TiNbC [#160] / PET-OMAD-S (machine-learned potential) / volume per atom: 13.4 Å³ per atom
niobium monoxide (NbO) [#221], -0.5% uniaxial strain along [111] / WC / volume per atom: 12.3 Å³ per atom [experiment: unstrained NbO (Pm-3m): volume 12.44 Å³/atom (diffraction)]
BeAl2Te4 [#82] / DFT-r2SCAN / volume per atom: 29.2 Å³ per atom
half-Heusler ZrCoBi, -2% uniaxial strain along [110] / AM05 / volume per atom: 19.1 Å³ per atom
Sn5ZnS3Se3 [R3] / DFT-r2SCAN / volume per atom: 30.9 Å³ per atom
CaMgGe [P4/nmm] / DFT-PBEsol / volume per atom: 23.2 Å³ per atom
BaMgCu [#187] / DFT (LDA) / volume per atom: 27.8 Å³ per atom
ordered ZnS0.2Se0.8 [#160], +2.4% biaxial strain in the (11-20) plane / Stillinger-Weber (force field) / volume per atom: 22.8 Å³ per atom
YCu4Zn2 [I4/mmm] / DFT-PBEsol / volume per atom: 14.2 Å³ per atom
LaHAt2 [#194] / HSE06+D3 / volume per atom: 31.9 Å³ per atom
ZnMoN2 [#186] / DFT-r2SCAN / volume per atom: 10.5 Å³ per atom
delafossite copper gallium oxide / r2SCAN+D3(BJ)-ATM / volume per atom: 10.8 Å³ per atom [experiment: volume 11.32 Å³/atom (diffraction)]
KSr2O6I [#148], -1.5% biaxial strain in the (11-20) plane / SevenNet-l3i5 (machine-learned potential) / volume per atom: 15.9 Å³ per atom
CuAu-I Ga0.5Al0.5As, at 2 GPa / DFT (LDA) / volume per atom: 21.8 Å³ per atom
Ta2NbAsP2 [#38], -1% uniaxial strain along [001] / DFT (LDA) / volume per atom: 15.7 Å³ per atom
ordered In0.5Al0.5N [#166], +3.6% biaxial strain in the (0001) plane / DFT-r2SCAN / volume per atom: 11.1 Å³ per atom